* lanthanum yttrium oxide La3YO6 (space group P3m1), neutral O_i center, 30-atom host supercell: DFT-PBE calculated maximum bandgap in the neighbourhood of the Fermi energy 3.716 eV, calculated HOMO-LUMO energy gap ΔEHL 3.716 eV
* indium gallium selenide InGaSe2 (space group R3m): PBE+D3(BJ) calculated min. direct gap 0.363 eV
* LiAg2 intermetallic (space group P2/m), (001) slab, 13.8 Å thick: DFT-PBEsol surface formation energy 0.89 J/m2
* InS (indium(II) sulfide) (space group P6_3/mmc), free-standing 2D crystal, number of layers: 4: PBE+D3(BJ) electron affinity 4.86 eV
* beta-platinous iodide (001) surface, 13.4 Å thick: HSE06@PBE calculated min. direct gap 1.362 eV
* iridium ruthenium nickel germanide IrRu2NiGe2 (space group P-4m2), (001) slab, 18.7 Å thick: MACE-MPA-0 (machine-learned potential) surface formation energy 1.56 J/m2
* Ti3VSi2Ge2 (space group Pmmm), Sn_Ge center, 1 out of 8: DFT-r2SCAN ΔE_sub 1.03 eV
* EuO (space group Fm-3m): DFT-PBE cell volume per atom 16.2 Å³ per atom; vs measured: volume = 17.01 Å³/atom (diffraction)
* zinc-blende carborundum: GW (G₀W₀@PBE) calculated band gap 2.24 eV; vs measured: band gap = 2.36 eV (3C, 298 K)
* HfZrCN (space group R3m), W_Zr center, 1 out of 7: DFT-r2SCAN density of states within about 0.4 eV of the Fermi energy 0.220 states/eV per atom
* BiSb3Se2Te4 (space group Cm), free-standing 2D crystal, number of layers: 2: r2SCAN+D3(BJ) (remark: doubtful) ionization potential 4.95 eV
* InGaSSe (space group P3m1): PBE+D3(BJ) unit cell dimension a 3.814 Å, cell parameter along the c axis 31.98 Å